Calculations on GeSi2 (I-4m2, No. 119) (-3% (001) biaxial strain, out-of-plane dimension fixed) with PBEsol yield a calculated smallest direct gap of 0.517 eV.

With PBEsol, we obtain for SrTiO3 (R-3, No. 148) (+3% (10-10) biaxial strain, out-of-plane dimension fixed) a calculated smallest direct gap of 3.613 eV. Measurements on unstrained SrTiO3 (Pm-3m) find a smallest direct gap of 3.85 eV (spectroscopic ellipsometry at room temperature).

With HSEsol+SOC, we obtain for ordered Mg0.2Cd0.8Te (R3m, No. 160) (uniaxial strain ∥ [1-100]: +0.75%) a calculated smallest direct gap of 1.294 eV.

Calculations on PbO (P6_3/mmc, No. 194) with TASK (remark: doubtful: the gap is so narrow that the bands may be crossed or inverted) yield a calculated smallest direct gap of 0.118 eV. Measurements on PbO (P4/nmm) find a smallest direct gap of 2.84 eV (300 K, optical absorption).

With HLE16, we obtain for SrAlInSnO6 (R3, No. 146) (biaxial ε∥ = +1%, (11-20) plane) a calculated smallest direct gap of 4.002 eV.

With r²SCAN0, we obtain for AgAuZnGeTe4 (I-4) a calculated smallest direct gap of 1.392 eV.

Calculations on GaAlN2 (Pmmn) (+3% shear strain between [010] and [001]) with TASK yield a calculated smallest direct gap of 3.662 eV.

With r²SCAN0, we obtain for chalcopyrite AgInTe2 a calculated smallest direct gap of 1.809 eV. In the lab, AgInTe2 (I-42d) shows a smallest direct gap of 1.12 eV (300 K, absorption).

With HSE06, we obtain for ordered Sc0.5Ga0.25Al0.25N (P4/mmm, No. 123) (5 GPa) a calculated smallest direct gap of 1.905 eV.

Calculations on CsBeBrCl2 (Cc) (+1.2% uniaxial strain along [100]) with HSE06 yield a calculated smallest direct gap of 6.433 eV.

With HISS+SOC, we obtain for LaAuOS (Cmme, No. 67) a calculated smallest direct gap of 1.772 eV.

With MGGAC, we obtain for Pb3ZnTe4 (C2/m) a calculated smallest direct gap of 1.185 eV.

Calculations on RbAlSbH (P3m1, No. 156) with HSEsol yield a calculated smallest direct gap of 2.315 eV.

With r²SCAN+D3(BJ)-ATM, we obtain for Ag2GeTeO6 (R3, No. 146) (fixed Ag2SiTeO6 cell) a calculated smallest direct gap of 1.111 eV.

With HSE06, we obtain for MgAg2SnSe4 (P-42m) (+3% uniaxial strain along [001], other dimensions held) a calculated smallest direct gap of 0.964 eV, an energy relative to the unstrained cell of 4.512 meV/atom and a uniaxial stress, positive in tension of 1.717 GPa.

With SCAN, we obtain for ZrSe2 (R-3m, No. 166) (+1.5% (0001) biaxial strain, out-of-plane dimension fixed) a calculated smallest direct gap of 1.451 eV. In experiments on unstrained ZrSe2 (P-3m1), the smallest direct gap is 1.61 eV.

Calculations on ordered PbHg2Se1.5S1.5 (P1, No. 1) (biaxial ε∥ = +3%, (001) plane) with HSE06 yield a calculated smallest direct gap of 2.058 eV.

With vdW-DF3-opt1, we obtain for NaTlO (R-3m, No. 166) a calculated smallest direct gap of 1.383 eV.

With HLE16, we obtain for zinc-blende MgSe (1 GPa) a calculated smallest direct gap of 4.090 eV. In the lab, MgSe (zinc blende, F-43m) at ambient pressure shows a band gap of 4.05 eV (300 K).

Calculations on ordered LaOBr0.5I0.5 (P4mm, No. 99) with DD-r²SCANH yield a calculated smallest direct gap of 5.458 eV.

With PBE0, we obtain for Ga3AlP4 (Cm) a calculated smallest direct gap of 2.303 eV.

Calculations on BiSBr (P2_1/m, No. 11) with evGW@r²SCAN yield a calculated smallest direct gap of 3.132 eV. Measurements on BiSBr (Pnma) find a smallest direct gap of 2.25 eV (nanostructure, optical absorption).

Calculations on ordered In0.25Ga0.75Se0.875S0.125 (P3m1, No. 156) (biaxial ε∥ = +0.5%, (0001) plane) with CAM-B3LYP yield a calculated smallest direct gap of 3.839 eV.

Calculations on Pb2SnSe2Te (P3m1) with GLLB-SC yield a calculated smallest direct gap of 0.682 eV.